At the DFT (r2SCAN) level, AgGa2PSe2 [I-4m2] shows a mean atomic volume of 23.2 A^3/atom.
According to r2SCAN+D3(BJ), InGaSSe2 [R3m] has a mean atomic volume of 24.4 A^3/atom.
According to DFT (r2SCAN), KGaTe2 [I-42d] has a mean atomic volume of 36.4 A^3/atom.
At the rVV10 level, Rb2Ag2TiSe4 [C222] shows a mean atomic volume of 29.3 A^3/atom.
According to DFT (r2SCAN), CdHfN2 [I41/amd] has a mean atomic volume of 12.7 A^3/atom.
According to non-SCC DFTB (tight binding), quartz (SiO2) [P3221] (pressurized to 1.5 GPa) has a mean atomic volume of 11.7 A^3/atom. Experimentally, SiO2 (P3121) at ambient pressure has a volume of 12.58 Å³/atom (diffraction).
According to DFT (PBEsol), SnCd3STe3 [Pm] has a mean atomic volume of 26.4 A^3/atom.
According to DFT (r2SCAN), CoGe2 [I4/mcm] has a mean atomic volume of 13.7 A^3/atom.
At the DFT (r2SCAN) level, β-TaNO (under biaxial strain of -2% in the (001) plane) shows a mean atomic volume of 10.4 A^3/atom. Experiment gives unstrained TaNO (P21/c) a volume of 10.66 Å³/atom (diffraction).
At the MS1 level, Ba4BiTeSBr [I-4m2] shows a mean atomic volume of 41.2 A^3/atom.
According to hybrid DFT (HSE06), MgScNi4 [F-43m] has a mean atomic volume of 13.1 A^3/atom.
According to DFT (r2SCAN), CuAu-ordered CuInS2 [P-4m2] (under biaxial strain of +3% in the (110) plane) has a mean atomic volume of 21.6 A^3/atom. When unstrained CuInS2 (I-42d) is measured, the volume is 21.20 Å³/atom (diffraction).
According to DFT (r2SCAN), SbAlNP [P2221] has a mean atomic volume of 18.4 A^3/atom.
At the DFT (PBEsol) level, MoHfFeAl [P4mm] shows a mean atomic volume of 15.2 A^3/atom.
According to DFT (r2SCAN), Rb2InBiI6 [R-3] (-2.4% biaxial strain in the (11-20) plane) has a mean atomic volume of 47.4 A^3/atom.
At the optB86b-vdW level, NaAlSnTeSe3 [P1] (pressurized to 2 GPa) shows a mean atomic volume of 27.9 A^3/atom.
At the hybrid DFT (HSE06) level, KLaTi2O6 [C2/m] shows a mean atomic volume of 16.8 A^3/atom.
According to revM06, Tl2SeBr6 [I4/m] (remark: doubtful) has a mean atomic volume of 31.5 A^3/atom.
According to EAM (force field), PdNi [R-3m] has a mean atomic volume of 13.2 A^3/atom.
At the MACE-MPA-0+D3(BJ) (machine-learned potential) level, ZnBiI [Cmcm] shows a mean atomic volume of 34.3 A^3/atom.
According to DFT (PBEsol), GePb2Si2C4Sn [P1] (-1% [001] uniaxial strain) has a mean atomic volume of 15.9 A^3/atom.
According to HSE06+D3(BJ), Hf2SnS4TeSe [Cm] has a mean atomic volume of 23.8 A^3/atom.
According to Hartree-Fock, RbInSe [P21/m] has a mean atomic volume of 36.8 A^3/atom.
At the hybrid DFT (HSE06) level, V2Sn [I4/mmm] (pressurized to 9 GPa) shows a mean atomic volume of 14.7 A^3/atom.
According to DFT (PBEsol), In2Ga3As3Sb2 [R3m] has a mean atomic volume of 27.2 A^3/atom.
According to DFT (r2SCAN), Si2CN4 [Aea2] (under biaxial strain of +0.5% in the (001) plane) has a mean atomic volume of 13.3 A^3/atom.
According to DFT (PBEsol), KPSSe2 [Immm] has a mean atomic volume of 27.6 A^3/atom.
According to DFT (PBEsol), Sr3Hf3Sb2P4 [P-1] has a mean atomic volume of 24.1 A^3/atom.
According to DFT (LDA), zincblende MgSe (under biaxial strain of +1% in the (110) plane) has a mean atomic volume of 25.5 A^3/atom.
At the DFT (PBEsol) level, Au2AsPO8 [C2] shows a mean atomic volume of 15.1 A^3/atom.
According to MACE-MPA-0 (machine-learned potential), Hf5Ni [P4/mmm] has a mean atomic volume of 20.2 A^3/atom.
According to hybrid DFT (HSE06), In3Ga2P3Bi2 [R3m] has a mean atomic volume of 28.4 A^3/atom.